Simulation summary

* Li2Si4O9 (Pmc21): r2SCAN+rVV10 magnetization M 0.00 μ_B/atom
* Ni2ZrSi (nickel zirconium silicide) (P63/mmc): r2SCAN meta-GGA mass density 7.16 g/cm^3, energy relative to competing phases 44 meV/atom, cohesive energy of the solid 5.68 eV atom⁻¹, Fermi-level density of states 0.63 per eV per atom
* intermetallic Ta3W2In (Cmcm): r2SCAN meta-GGA calculated energy gap 0.00 eV
* AgCu5Ge5BO18 (P1): r2SCAN+U volume per atom 16.4 Å³/atom
* Ni3Co2O6 (C2/m): r2SCAN+U magnetization M 0.00 μ_B/atom
* BaO (barium oxide) (F-43m): r2SCAN+rVV10 magnetization M 0.00 μ_B/atom
* Al8CO4N4 (P1): r2SCAN meta-GGA mass density 3.06 g/cm^3, energy relative to competing phases 29 meV/atom, cohesive energy of the solid 6.01 eV atom⁻¹
* LaSCl (P21/c): HSE06 hybrid DFT calculated direct gap E_g^dir 4.00 eV, calculated band gap in the presence of spin-orbit coupling 3.90 eV
* Ga4Sb2O9 (Pbam), (010) facet: r2SCAN meta-GGA specific surface energy 0.65 J m⁻²
* CaAl3C2N (P63/mmc): r2SCAN meta-GGA volume per atom 12.1 Å³/atom
* Tl2ScSbSe4 (R-3m), (0001) facet: r2SCAN+rVV10 (remark: may be polar) specific surface energy 0.63 J m⁻²
* Hg2Cd2TeSe3 (P-4m2): HSE06 hybrid DFT calculated direct gap E_g^dir 0.58 eV, calculated band gap in the presence of spin-orbit coupling 0.39 eV
* luzonite-type In0.25Ga0.75N, neutral V(In): r2SCAN meta-GGA vacancy-induced change in total magnetic moment 3 Bohr magnetons
* MnGeO4 (I41md): HSE06 hybrid DFT calculated direct gap E_g^dir 2.84 eV, calculated band gap in the presence of spin-orbit coupling 2.49 eV
* ScAg3Hg2 (C2/m), (101) surface: r2SCAN meta-GGA specific surface energy 0.87 J m⁻²
* Ba24Ir(BO3)8P7 (P-3m1): HSE06 hybrid DFT calculated energy gap 2.00 eV
* Rh2Pd6ZnIn7 (P4/mmm): r2SCAN+rVV10 shear modulus 39 GPa, Young's modulus E 107 GPa
* NaDyCu6O8 (sodium dysprosium copper oxide) (Pm-3): r2SCAN+U K_0 164 GPa
* MgTlAs (P21/m): HSE06 hybrid DFT calculated direct gap E_g^dir 1.16 eV, calculated band gap in the presence of spin-orbit coupling 0.60 eV
* WN2 (P6422): r2SCAN meta-GGA volume per atom 20.7 Å³/atom; vs observed: WN2 (R-3m): volume 13.18 Å³/atom (diffraction)
* 2H-CuCoO2, (10-10) facet, spin polarization neglected: r2SCAN+U specific surface energy 1.43 J m⁻²
* Hg2In4Sn2SeS11 (C2/m): r2SCAN+rVV10 K_0 57 GPa
* AlV2O4 (aluminum vanadium oxide) (P2/m): r2SCAN meta-GGA (remark: the magnetic order is undecided) maximum magnetic moment on an individual atom 1.94 Bohr magnetons, saturation magnetisation μ_0M_s 0.00 T, modulus of the electron spin polarization P(E_F) 0.00 %, energy advantage of parallel spin alignment over the best alternative arrangement -268 meV per magnetic atom
* MoO3 (molybdenum oxide) (I-42d): G0W0@r2SCAN (with r2SCAN's spin-orbit coupling added) calculated lowest direct energy gap at the G0W0 level including spin–orbit interaction 4.11 eV, calculated direct QP gap minus fundamental QP gap (G_0W_0, SOC included) 0.46 eV